Computed values

We ran r2SCAN meta-GGA on L12 AgPt3 (Pm-3m) and found that its cell length a is 3.972 Å, its ρ_calc is 18.36 g/cm^3, its ⟨d_NN⟩ is 2.809 Å, its d_min(Ag–first shell) is 2.809 Å and its longest Ag–X distance (X = first-shell neighbor) is 2.809 Å. When it is measured, a = 3.9 Å (AuCu3 I type (L1_2)).
We ran DFT-LDA on 6R-tantalum diselenide (under 1.5 GPa) and found that its atomic volume is 19.8 Å³/atom. Measurements on TaSe2 (P63/mmc) at ambient pressure find a volume of 21.75 Å³/atom (diffraction).
When BaCoF6 (R-3m) is calculated with LDA+U, the net spin moment is 0.63 μB/atom.
We ran r2SCAN meta-GGA on Pb4Sn3Te7 (R3m) and found that its atomic volume is 33.8 Å³/atom.
When C2NiU (P4/nmm) is calculated with rVV10, the net spin moment is 0.27 μB/atom.
When MgCoO2 (P4/mmm) is calculated with HSE06 hybrid DFT (remark: not the ground state; doubtful: it includes the strain energy of another functional's geometry), the enthalpy of formation is -2.17 eV per atom.
When Mn2Ni5Pd3 (P4/mmm) is calculated with MACE-MPA-0 (machine-learned potential), the atomic volume is 12.9 Å³/atom.
When MgCdSe2 (Amm2) (on the lattice of MgCdTe2) is calculated with PET-MAD-S 1.6 (machine-learned potential), the bulk modulus B is 11 GPa.